BiAsSe3 (R3m)
functional: G₀W₀@r2SCAN
calculated G0W0 band gap: 0.53 eV

Ti4Ni4Ge7 (I4/mmm), (301) surface, no spin
functional: r2SCAN meta-GGA
WF: 4.66 eV

BaZn2Si2O7 (Cmcm, no. 63)
functional: r2SCAN+rVV10
mass per unit volume: 4.36 g/cc
formation energy ΔEcp relative to the most competing phases: -1 meV per atom
E_coh: 5.65 eV/atom

Ba2P2S6 (P21/c)
functional: HSE06 hybrid DFT
calculated electronic band gap: 4.25 eV
expt.: band gap 4.3 eV (powder, 295 K, UV-vis diffuse reflectance)

C15 CaPt2, (111) facet
functional: r2SCAN+rVV10
γ_surf: 1.66 J m-2

Fe4Ge (I4/m)
functional: r2SCAN meta-GGA
largest atomic magnetic moment: 2.70 μ_B
μ_0M_s: 1.97 T
magnitude of the spin polarization at the Fermi level: 34 %
energy gain of the FM state over the most stable alternative spin configuration: 73 meV per magnetic atom

intermetallic Zr2ZnIn3 (Cmmm, no. 65)
functional: r2SCAN meta-GGA
mass per unit volume: 7.87 g/cc
formation energy ΔEcp relative to the most competing phases: 3 meV per atom
E_coh: 3.74 eV/atom
density of states at the Fermi level: 0.41 per eV per atom

BaLaTe4 (C2/m), (20-1) surface
functional: r2SCAN meta-GGA
γ_surf: 0.29 J m-2

titanium germanide (Ti5Ge4) (Pnma, no. 62), (021) facet
functional: r2SCAN meta-GGA
WF: 4.12 eV

Sr2Hf3O8 (C2/m)
functional: r2SCAN meta-GGA
mass per unit volume: 7.07 g/cc
formation energy ΔEcp relative to the most competing phases: 69 meV per atom
E_coh: 7.11 eV/atom

intermetallic TiNiIr2 (P4/mmm, no. 123)
functional: r2SCAN meta-GGA
formation energy: -0.69 eV/atom

tantalum niobium carbide (TaNb4C4) (I4/m, no. 87)
functional: DFT (PBEsol)
B0: 273 GPa